Computed values

According to GGA-PBE, In2PSb in P-4m2, #115 (remark: doubtful) has an isotropic shear modulus μ (Hill approximation) of 22.16 GPa, a Young's modulus (Voigt–Reuss–Hill average) of 57.26 GPa, an elastic stiffness c11 of 77.18 GPa, an elastic stiffness c12 of 25.50 GPa, an elastic stiffness c13 of 34.84 GPa and an elastic stiffness c33 of 68.33 GPa. According to SevenNet-0 (machine-learned potential), O7RuSr3Zr in I4mm, #107 has an isotropic shear modulus μ (Hill approximation) of 58.85 GPa, a Young's modulus (Voigt–Reuss–Hill average) of 152.6 GPa, an elastic stiffness c11 of 226.1 GPa, an elastic stiffness c12 of 56.60 GPa, an elastic stiffness c13 of 83.26 GPa and an elastic stiffness c33 of 227.1 GPa. At the SevenNet-0 (machine-learned potential) level, GeSi9 in R3m shows an isotropic shear modulus μ (Hill approximation) of 45.74 GPa, a Young's modulus (Voigt–Reuss–Hill average) of 117.5 GPa, an elastic stiffness c11 of 156.5 GPa, an elastic stiffness c12 of 61.39 GPa, an elastic stiffness c13 of 56.34 GPa and an elastic stiffness c33 of 156.7 GPa. At the MACE-MPA-0 (machine-learned potential) level, AsMnPt in P4_2/mmc, #131 shows an isotropic shear modulus μ (Hill approximation) of 24.93 GPa, a Young's modulus (Voigt–Reuss–Hill average) of 70.03 GPa, an elastic stiffness c11 of 162.5 GPa, an elastic stiffness c12 of 88.38 GPa, an elastic stiffness c13 of 103.9 GPa and an elastic stiffness c33 of 189.6 GPa. According to SevenNet-l3i5 (machine-learned potential), lanthanum(III) oxide (La2O3) in P-4m2, #115 has an isotropic shear modulus μ (Hill approximation) of 36.96 GPa, a Young's modulus (Voigt–Reuss–Hill average) of 98.61 GPa, an elastic stiffness c11 of 163.2 GPa, an elastic stiffness c12 of 77.36 GPa, an elastic stiffness c13 of 60.70 GPa and an elastic stiffness c33 of 167.0 GPa. According to PET-MAD-S 1.6 (machine-learned potential), Mo5Ti3 in C2/m, #12 has an isotropic shear modulus μ (Hill approximation) of 59.49 GPa and a Young's modulus (Voigt–Reuss–Hill average) of 159.3 GPa. According to PET-OMat-S (machine-learned potential), Mo3Ru5 in Pmm2, #25 has an isotropic shear modulus μ (Hill approximation) of 112.8 GPa, a Young's modulus (Voigt–Reuss–Hill average) of 296.4 GPa, a ν (Hill average) of 0.314, a longitudinal sound velocity v_l (polycrystalline) of 6.055 km s⁻¹, an isotropic aggregate V_S of 3.152 km s⁻¹ and a Debye temperature (elastic) of 430.5 K. In the lab, unstrained FeSi (P213) shows a shear modulus of 116.5 GPa (ultrasonic interferometry with synchrotron X-rays), a Young's modulus of 312 GPa (polycrystal, 273 K, flexural resonance), a C11 of 316.7 GPa (single crystal, 300 K), a C12 of 112.9 GPa (single crystal, 292.8 K, ultrasonic pulse-echo) and a C44 of 139.2 GPa (single crystal, 6.5 K, ultrasonic pulse-echo). At the MACE-MPA-0 (machine-learned potential) level, FeSi in P213 (on the lattice of RuSi) shows an isotropic shear modulus μ (Hill approximation) of 68.05 GPa, a Young's modulus (Voigt–Reuss–Hill average) of 129.0 GPa, an elastic stiffness c11 of 115.9 GPa, an elastic stiffness c12 of 0.42 GPa, an elastic stiffness c44 of 75.93 GPa and a ν (Hill average) of -0.052. At the PET-OMat-S (machine-learned potential) level, NbSi4W in Amm2, #38 shows an isotropic shear modulus μ (Hill approximation) of 72.62 GPa, a Young's modulus (Voigt–Reuss–Hill average) of 191.0 GPa, a ν (Hill average) of 0.315, a longitudinal sound velocity v_l (polycrystalline) of 6.009 km s⁻¹, an isotropic aggregate V_S of 3.123 km s⁻¹ and a Debye temperature (elastic) of 427.1 K. According to SevenNet-l3i5 (machine-learned potential), CHf2O in R-3m, #166 has an isotropic shear modulus μ (Hill approximation) of 74.39 GPa, a Young's modulus (Voigt–Reuss–Hill average) of 198.5 GPa, an elastic stiffness c11 of 348.9 GPa, an elastic stiffness c12 of 171.4 GPa, an elastic stiffness c13 of 131.9 GPa and an elastic stiffness c33 of 259.6 GPa. According to MACE-MPA-0+D3(BJ) (machine-learned potential), MgCd2ZnTe4 in P3m1 has an isotropic shear modulus μ (Hill approximation) of 12.65 GPa, a Young's modulus (Voigt–Reuss–Hill average) of 34.48 GPa, an elastic stiffness c11 of 59.80 GPa, an elastic stiffness c12 of 36.40 GPa, an elastic stiffness c13 of 27.39 GPa and an elastic stiffness c33 of 75.04 GPa. Experiment gives unstrained CdTe (F-43m) a shear modulus of 14.2 GPa. Experiment gives unstrained CdTe (zincblende, F-43m) a Young's modulus of 37 GPa. At the optB88-vdW level, cinnabar CdTe in P3121 (on the lattice of HgTe) shows an isotropic shear modulus μ (Hill approximation) of 14.84 GPa, a Young's modulus (Voigt–Reuss–Hill average) of 38.12 GPa, an elastic stiffness c11 of 44.99 GPa, an elastic stiffness c12 of 16.04 GPa, an elastic stiffness c13 of 22.89 GPa and an elastic stiffness c33 of 55.40 GPa. According to PET-MAD-S 1.6 (machine-learned potential), Al3Ga4N7 in R3m, #160 has an isotropic shear modulus μ (Hill approximation) of 119.3 GPa, a Young's modulus (Voigt–Reuss–Hill average) of 297.1 GPa, a ν (Hill average) of 0.245, a theoretical Vickers hardness (H_v, empirical model) of 18.02 GPa, a longitudinal sound velocity v_l (polycrystalline) of 8.448 km s⁻¹ and an isotropic aggregate V_S of 4.911 km s⁻¹. Experimentally, unstrained GaAs (F-43m) has a Young's modulus of 119 GPa (single crystal). Experimentally, unstrained GaAs (phase not stated) has a shear modulus of 46.6 GPa (isotropic average). According to GGA-PBEsol, gallium(III) arsenide (GaAs) in P6_3mc, #186 (same cell size and shape as InAs) (remark: doubtful) has an isotropic shear modulus μ (Hill approximation) of 29.40 GPa, a Young's modulus (Voigt–Reuss–Hill average) of 61.76 GPa, an elastic stiffness c11 of 64.03 GPa, an elastic stiffness c12 of 5.89 GPa, an elastic stiffness c13 of -1.49 GPa and an elastic stiffness c33 of 72.15 GPa. Experiment gives CoAl (Pm-3m) a Young's modulus of 294 GPa (B2). At the PET-OMAD-S (machine-learned potential) level, B2 cobalt aluminide shows an isotropic shear modulus μ (Hill approximation) of 114.7 GPa, a Young's modulus (Voigt–Reuss–Hill average) of 283.7 GPa, an elastic stiffness c11 of 287.5 GPa, an elastic stiffness c12 of 126.3 GPa, an elastic stiffness c44 of 145.2 GPa and a ν (Hill average) of 0.237. At the PBE+D3 level, GaInSeTe in P-6m2, #187 (remark: doubtful) shows an isotropic shear modulus μ (Hill approximation) of 14.32 GPa, a Young's modulus (Voigt–Reuss–Hill average) of 36.51 GPa, an elastic stiffness c11 of 63.10 GPa, an elastic stiffness c12 of 19.11 GPa, an elastic stiffness c13 of 11.54 GPa and an elastic stiffness c33 of 40.31 GPa. At the SevenNet-0 (machine-learned potential) level, Cs2AgTlCl6 in P4/mmm shows an isotropic shear modulus μ (Hill approximation) of 9.04 GPa, a Young's modulus (Voigt–Reuss–Hill average) of 23.66 GPa, an elastic stiffness c11 of 47.02 GPa, an elastic stiffness c12 of 16.71 GPa, an elastic stiffness c13 of 13.15 GPa and an elastic stiffness c33 of 21.24 GPa. According to PET-OMat-S (machine-learned potential), C2N4Ta5Ti in Cm, #8 has an isotropic shear modulus μ (Hill approximation) of 163.5 GPa, a Young's modulus (Voigt–Reuss–Hill average) of 411.7 GPa, a ν (Hill average) of 0.259, a longitudinal sound velocity v_l (polycrystalline) of 6.395 km s⁻¹, an isotropic aggregate V_S of 3.647 km s⁻¹ and a Debye temperature (elastic) of 532.7 K. Experimentally, TiN (Fm-3m) has a shear modulus of 192 GPa (cubic), a Young's modulus of 350 GPa, a C11 of 631 GPa (cubic), a C12 of 165 GPa (cubic), a C44 of 163 GPa (cubic) and a Poisson's ratio of 0.19 (cubic). At the PET-MAD-S 1.6 (machine-learned potential) level, rock salt titanium mononitride shows an isotropic shear modulus μ (Hill approximation) of 153.3 GPa, a Young's modulus (Voigt–Reuss–Hill average) of 382.4 GPa, an elastic stiffness c11 of 550.1 GPa, an elastic stiffness c12 of 103.4 GPa, an elastic stiffness c44 of 118.6 GPa and a ν (Hill average) of 0.247. According to PET-MAD-S 1.6 (machine-learned potential), Al8Cu4La in I4/mmm, #139 has an isotropic shear modulus μ (Hill approximation) of 56.48 GPa, a Young's modulus (Voigt–Reuss–Hill average) of 139.0 GPa, an elastic stiffness c11 of 172.7 GPa, an elastic stiffness c12 of 46.21 GPa, an elastic stiffness c13 of 45.99 GPa and an elastic stiffness c33 of 153.9 GPa. At the r²SCAN level, AlN2Sc in P4/mmm, #123 shows an isotropic shear modulus μ (Hill approximation) of 183.8 GPa, a Young's modulus (Voigt–Reuss–Hill average) of 436.2 GPa, an elastic stiffness c11 of 503.9 GPa, an elastic stiffness c12 of 54.11 GPa and an elastic stiffness c13 of 140.8 GPa. At the PET-OMat-S (machine-learned potential) level, Al2AsSb in P3m1 shows an isotropic shear modulus μ (Hill approximation) of 32.05 GPa, a Young's modulus (Voigt–Reuss–Hill average) of 81.02 GPa, an elastic stiffness c11 of 103.4 GPa, an elastic stiffness c12 of 38.51 GPa, an elastic stiffness c13 of 28.59 GPa and an elastic stiffness c33 of 116.7 GPa. According to GFN1-xTB (tight binding), As5Ga5InSb in P3m1, #156 has an isotropic shear modulus μ (Hill approximation) of 24.77 GPa, a Young's modulus (Voigt–Reuss–Hill average) of 65.12 GPa, an elastic stiffness c11 of 92.11 GPa, an elastic stiffness c12 of 44.45 GPa, an elastic stiffness c13 of 33.00 GPa and an elastic stiffness c33 of 122.7 GPa. According to MACE-MPA-0 (machine-learned potential), GeSnW in C2/m, #12 has an isotropic shear modulus μ (Hill approximation) of 81.16 GPa, a Young's modulus (Voigt–Reuss–Hill average) of 209.3 GPa, a ν (Hill average) of 0.289, a longitudinal sound velocity v_l (polycrystalline) of 4.763 km s⁻¹, an isotropic aggregate V_S of 2.594 km s⁻¹ and a Debye temperature (elastic) of 333.6 K. Experimentally, Ag (Fm-3m) has a shear modulus of 29.5 GPa, a Young's modulus of 75 GPa (annealed), a C11 of 122 GPa (cubic, single crystal, 298 K, adiabatic), a C12 of 92 GPa (fcc) and a C44 of 46 GPa (single crystal, 300 K). According to SevenNet-l3i5 (machine-learned potential), fcc elemental silver has an isotropic shear modulus μ (Hill approximation) of 21.60 GPa, a Young's modulus (Voigt–Reuss–Hill average) of 60.15 GPa, an elastic stiffness c11 of 111.1 GPa, an elastic stiffness c12 of 84.28 GPa and an elastic stiffness c44 of 29.72 GPa. According to MACE-MPA-0 (machine-learned potential), sodium metastannate (Na2SnO3) in Cmcm, #63 has an isotropic shear modulus μ (Hill approximation) of 24.02 GPa, a Young's modulus (Voigt–Reuss–Hill average) of 62.58 GPa, a ν (Hill average) of 0.303, a longitudinal sound velocity v_l (polycrystalline) of 4.711 km s⁻¹, an isotropic aggregate V_S of 2.506 km s⁻¹ and a Debye temperature (elastic) of 335.1 K. According to PET-OMat-S (machine-learned potential), Hf5N6Zr in P2/m, #10 has an isotropic shear modulus μ (Hill approximation) of 134.7 GPa, a Young's modulus (Voigt–Reuss–Hill average) of 342.7 GPa, a ν (Hill average) of 0.272, a longitudinal sound velocity v_l (polycrystalline) of 5.844 km s⁻¹, an isotropic aggregate V_S of 3.271 km s⁻¹ and a Debye temperature (elastic) of 477.0 K. According to PET-MAD-S 1.6 (machine-learned potential), InN2Sc in P3m1, #156 has an isotropic shear modulus μ (Hill approximation) of 47.41 GPa, a Young's modulus (Voigt–Reuss–Hill average) of 127.1 GPa, an elastic stiffness c11 of 220.9 GPa, an elastic stiffness c12 of 115.8 GPa, an elastic stiffness c13 of 105.9 GPa and an elastic stiffness c33 of 139.6 GPa. According to GGA-PBE, TaNbC in P-3m1 (remark: doubtful) has an isotropic shear modulus μ (Hill approximation) of 100.2 GPa, a Young's modulus (Voigt–Reuss–Hill average) of 263.9 GPa, an elastic stiffness c11 of 412.2 GPa, an elastic stiffness c12 of 162.5 GPa, an elastic stiffness c13 of 141.9 GPa and an elastic stiffness c33 of 440.2 GPa. According to PET-OMat-S (machine-learned potential), As3GaIn2 in Imm2, #44 has an isotropic shear modulus μ (Hill approximation) of 27.57 GPa, a Young's modulus (Voigt–Reuss–Hill average) of 70.42 GPa, a ν (Hill average) of 0.277, a theoretical Vickers hardness (H_v, empirical model) of 4.163 GPa, a longitudinal sound velocity v_l (polycrystalline) of 4.126 km s⁻¹ and an isotropic aggregate V_S of 2.291 km s⁻¹. According to PET-OMat-S (machine-learned potential), Cd5S2Se2Te in I-4m2, #119 has an isotropic shear modulus μ (Hill approximation) of 15.73 GPa, a Young's modulus (Voigt–Reuss–Hill average) of 42.28 GPa, an elastic stiffness c11 of 71.80 GPa, an elastic stiffness c12 of 25.91 GPa, an elastic stiffness c13 of 38.87 GPa and an elastic stiffness c33 of 55.94 GPa. According to PET-MAD-S 1.6 (machine-learned potential), As5Ga4In2P in Pm, #6 has an isotropic shear modulus μ (Hill approximation) of 35.71 GPa, a Young's modulus (Voigt–Reuss–Hill average) of 89.73 GPa, a ν (Hill average) of 0.257, a theoretical Vickers hardness (H_v, empirical model) of 5.392 GPa, a longitudinal sound velocity v_l (polycrystalline) of 4.566 km s⁻¹ and an isotropic aggregate V_S of 2.613 km s⁻¹.